rhombohedral Pd2PtTe3Se3 in R3 | PBEsol | longitudinal wave velocity of the polycrystalline aggregate: 3.625 km/s | isotropic aggregate V_S: 1.904 km/s | elastic Debye temperature θ_D: 227.7 K
cubic SrTl in Pm-3m | PET-OMAD-S (machine-learned potential) | longitudinal wave velocity of the polycrystalline aggregate: 2.367 km/s | isotropic aggregate V_S: 1.215 km/s | elastic Debye temperature θ_D: 126.8 K
monoclinic La3Y3InGa2Ge3 in C2 | PBEsol | longitudinal wave velocity of the polycrystalline aggregate: 4.381 km/s | isotropic aggregate V_S: 2.523 km/s | elastic Debye temperature θ_D: 284.2 K
cubic Co4Al5Si3 in P-43m | PBEsol | longitudinal wave velocity of the polycrystalline aggregate: 7.003 km/s | isotropic aggregate V_S: 3.529 km/s | elastic Debye temperature θ_D: 491.5 K
monoclinic GaBP2 in Cm | PET-OMAD-S (machine-learned potential) | longitudinal wave velocity of the polycrystalline aggregate: 7.426 km/s | isotropic aggregate V_S: 4.385 km/s | elastic Debye temperature θ_D: 581.1 K
orthorhombic ZrHfTiO in Immm | PBEsol | longitudinal wave velocity of the polycrystalline aggregate: 5.438 km/s | isotropic aggregate V_S: 3.094 km/s | elastic Debye temperature θ_D: 409.4 K
cubic LuCu4Au in F-43m | MACE-MPA-0 (machine-learned potential) | longitudinal wave velocity of the polycrystalline aggregate: 3.870 km/s | isotropic aggregate V_S: 1.987 km/s | elastic Debye temperature θ_D: 270.1 K [measured: Debye temperature = 265 K (polycrystal, calorimetric, relaxation calorimetry)]
monoclinic ordered Y2Al0.5Ga0.5Si2 in C2/m | HSE06 | longitudinal wave velocity of the polycrystalline aggregate: 6.011 km/s | isotropic aggregate V_S: 3.555 km/s | elastic Debye temperature θ_D: 429.6 K
cubic La3ScS4 in Pm-3m | HSE06 | longitudinal wave velocity of the polycrystalline aggregate: 5.291 km/s | isotropic aggregate V_S: 2.852 km/s | elastic Debye temperature θ_D: 330.2 K
orthorhombic SrInAlTe2Se2 in Pnc2 | PBEsol | longitudinal wave velocity of the polycrystalline aggregate: 3.091 km/s | isotropic aggregate V_S: 1.757 km/s | elastic Debye temperature θ_D: 185.5 K
triclinic In2SnTe4S in P1 | r2SCAN (remark: doubtful: it relaxed to a cell whose proportions differ from the given one's by over 8%) | longitudinal wave velocity of the polycrystalline aggregate: 2.219 km/s | isotropic aggregate V_S: 1.248 km/s | elastic Debye temperature θ_D: 121.3 K
cubic YAlF6 in Fm-3m | SevenNet-0 (machine-learned potential) | longitudinal wave velocity of the polycrystalline aggregate: 7.147 km/s | isotropic aggregate V_S: 3.789 km/s | elastic Debye temperature θ_D: 497.9 K